GdY3S3 [Pm-3m, #221] by r²SCAN => largest local moment 7.01 μ_B, magnetic polarization J 0.00 T, absolute value of the spin polarization at E_F 0.0 %, energetic preference for ferromagnetism over the lowest-lying alternative ordering -36 meV per magnetic atom
post-perovskite CaIrO3 by r²SCAN (remark: the magnetic order is undecided) => largest local moment 0.41 μ_B, magnetic polarization J 0.00 T, absolute value of the spin polarization at E_F 0.0 %, energetic preference for ferromagnetism over the lowest-lying alternative ordering -2 meV per magnetic atom; vs measured: saturation moment per atom 0.008 μB (polycrystal, 5 K, SQUID magnetometry)
LiMn5O8 [I-4m2] by r²SCAN => largest local moment 3.88 μ_B, magnetic polarization J 0.38 T, absolute value of the spin polarization at E_F 26 %
Sc2Ti2PtB5 [Cmcm, #63] by r²SCAN (remark: the magnetic order is undecided) => largest local moment 0.43 μ_B, magnetic polarization J 0.10 T, absolute value of the spin polarization at E_F 1 %, energetic preference for ferromagnetism over the lowest-lying alternative ordering 0.0 meV per magnetic atom